Calculated properties

compound; space group; theory; result; measured
orthorhombic silver tetrafluoroaurate; Immm; r2SCAN+rVV10; volume 16 Å³/atom; AgAuF4 (I4/mcm): volume = 15.12 Å³/atom (diffraction)
cubic Mg3Sb (magnesium antimonide); Pm-3m; r2SCAN; "wavelength (dip in reflectance) 560 nm; reflectance (dip in reflectance) 44 %"; -